First-principles data

compound  symmetry  case  method  remark  result  expt.
niobium phosphide NbP  I4₁md, #109  -  PET-OMAD-S (machine-learned potential)  -  formation energy from the elements -1.10 eV per atom  -
HfPtSe₃Te  P3m1, #156  -1% biaxial strain in the (0001) plane  PBE+D3(BJ)  -  density of states N(E) averaged over approximately E_F ± 0.2 eV 0.205 states/eV per atom; energy relative to the unstrained structure 2.135 meV atom⁻¹; average in-plane stress (tensile positive) -1.422 GPa  -
1T-S₂V  -  on the lattice of TaS2  PBE+D3(BJ)  -  avg. Fermi velocity v_F 1.839 10⁵ m/s; maximum local spin moment 0.954 μB  -
ClCu₃S₃Te  R3m, #160  -0.8% biaxial strain in the (10-10) plane  CHGNet 0.3.0 (machine-learned potential)  -  energy relative to the unstrained structure 0.163 meV atom⁻¹; average in-plane stress (tensile positive) -0.216 GPa  -
fcc Ag  -  -  r2SCAN  -  atomic volume 17.3 A^3/atom  volume = 16.87 Å³/atom (diffraction)
BrNSr₂  R3̄m, #166  -  PBE  -  formation energy from the elements -1.33 eV per atom  -
tin zirconium titanium oxide Sn₂ZrTiO₆  P4mm, #99  -  PBE+U  -  theoretical smallest direct gap 2.416 eV  -
ordered Mg₀.₅Zn₀.₅Se  Pmn2₁, #31  -  PBEsol  without LO-TO splitting  highest phonon wavenumber at q = 0 (without LO–TO splitting) 296 cm^-1  -
vanadium molybdenum oxide VMoO₅  P4/n, #85  +1.2% shear strain between [001] and [110]  PBEsol  doubtful: the cells may differ in a second way, such as a distortion that only some of them made, so their differences needn't come from the stated change  net magnetic moment μ 0.09 μ_B/atom  -
Cu-Fe-Ni compound CuFeNi₆  Cmmm, #65  -  PBEsol  -  net magnetic moment μ 0.76 μ_B/atom  -
cadmium lead oxide CdPb₃O₄  -  ultrathin sheet, +1.6% biaxial strain in its plane  rev-vdW-DF2  doubtful  CBM depth below vacuum 2.96 eV  -
niobium iron nickel silicide Nb₆Fe₈Ni₈Si₇  Fm3̄m, #225  -  PBE  -  net magnetic moment μ 0.07 μ_B/atom  -
Cd₅S₂SeTe₂  R3m, #160  -  PET-MAD-S 1.6 (machine-learned potential)  -  incompressibility 47 GPa  -
InS  -  sheet, on the lattice of InSe  PBE  -  theoretical band-gap energy 0.95 eV  -
Sn9Si  R3m  -  PET-OMAD-S (machine-learned potential)  -  min. optical phonon freq. at Γ (imag. as negative) 23.34 cm^-1  -
titanium molybdenum nitride TiMoN₂  P6̄m2, #187  -  PET-OMat-S (machine-learned potential)  -  elastic stiffness constant C44 195.7 GPa; polycrystalline Poisson's ratio ν (Hill average) 0.235; speed of sound (longitudinal, polycrystalline) 9.005 km s⁻¹; speed of sound (shear waves, polycrystal) 5.302 km s⁻¹; θ_D^el 814.0 K  -
rhombohedral BaO₃Ti  R3m, #160  +2% uniaxial strain along [0001]  PBE  -  atomic volume 13.8 A^3/atom  unstrained BaO3Ti (R3m): volume = 12.84 Å³/atom (diffraction)
SnSi3Ge4  Amm2  -3% biaxial strain in the (001) plane  PBE  -  longest Ge–neighbour distance in the first coordination sphere 2.581 angstrom; strain perpendicular to the (001) plane 2.156 %  -
27R-CSi  -  -0.8% uniaxial strain along [1-100]  GFN1-xTB (tight binding)  -  theoretical band-gap energy 2.28 eV  unstrained CSi (6H): band gap = 3.02 eV (at low temperature)
lithium tin carbide Li₃SnC₂  Imm2, #44  -  PBEsol  doubtful: it includes the strain energy of another functional's geometry  formation energy from the elements 0.52 eV per atom  -
1T-HfS₂  P3̄m1, #164  +3% biaxial strain in the (0001) plane, other dimensions held  r2SCAN  -  theoretical smallest direct gap 2.038 eV  -
tantalum vanadium nitride TaVN₂  Pmm2, #25  -  PBEsol  -  formation energy from the elements -1.32 eV per atom  -
GaAlAs2  P3m1  -1.6% biaxial strain in the (0001) plane  PBE+D3(BJ)  -  atomic volume 22.3 A^3/atom  -
vanadium tin sulfide VSnS₄  P3m1, #156  -2.25% biaxial strain in the (0001) plane  PBE+D3(BJ)  -  net magnetic moment μ 0.17 μ_B/atom  -